Simulation summary

compound  space group  case  theory  result  expt.
V3GeS4O  No. 187  -  PET-OMat-S (machine-learned potential)  average volume per atom 19 Å^3/atom  -
cubic ZrO2  Fm-3m  -  r²SCAN  formation energy -3.7 eV atom⁻¹  ZrO2 (phase not stated): formation enthalpy -1100.8 kJ/mol, or -3.803 eV/atom (298 K)
GaAl2N3  P-3m1  -  GGA-PBEsol  lowest zone-centre optic mode frequency (negative when imaginary) 168.2 cm-1; mean electronic dielectric constant ε∞ 5.905; direction-averaged n(0) 2.430; extraordinary minus ordinary refractive index 0.004  GaAl2N3 (alloy, P63mc): refractive index 2.211 (film, along c, prism coupling at 632.8 nm)
ScSi2NbO8  No. 119  -2.4% isotropic strain within the (110) plane  MACE-MPA-0 (machine-learned potential)  average volume per atom 11 Å^3/atom  -